HSEsol predicts that Ta₂Sn intermetallic (I4/mmm) has an electronic density of states near the Fermi level (within about 0.2 eV) of 0.316 states/eV per atom and an average v_F of 6.459 10⁵ m/s.
PET-MAD-S 1.6 (machine-learned potential) predicts that Al₂B₃N₅ (I-4m2) (under an applied pressure of 4 GPa) has a volume per atom of 7.4 Å3/atom.
PBEsol gives RbHS (Cmcm) a volume per atom of 24.8 Å3/atom.
revPBE0 predicts that RuGa₂ intermetallic (Fddd) (under an applied pressure of 1.5 GPa) has a computed bandgap of 1.25 eV. In experiments on RuGa2 (Fddd) at ambient pressure, the band gap is 0.42 eV (thermal gap).
r²SCAN+rVV10 gives YCu₃AgZn₂ intermetallic (Fmm2) an E_f of -0.20 eV per atom.
r²SCAN predicts that Hf4MoPd (P4/mmm) has a mass density of 13.18 g/cc, a mean nearest-neighbour distance of 2.859 angstrom, a cell parameter a of 3.347 angstrom, a c lattice constant of 10.31 angstrom and a Hf-site bond length averaged over the 14 nearest neighbours of 3.131 angstrom.
CHGNet 0.3.0+D3(BJ) (machine-learned potential) gives ZnTe (P63mc) (at 2 GPa) a volume per atom of 27.3 Å3/atom. Experimentally, ZnTe (F-43m) at ambient pressure has a volume of 28.22 Å³/atom (diffraction).
r²SCAN predicts that indium selenide (In₂Se₅) (I4/m) has a hole effective mass (harmonic mean over directions) of 0.702 m_e.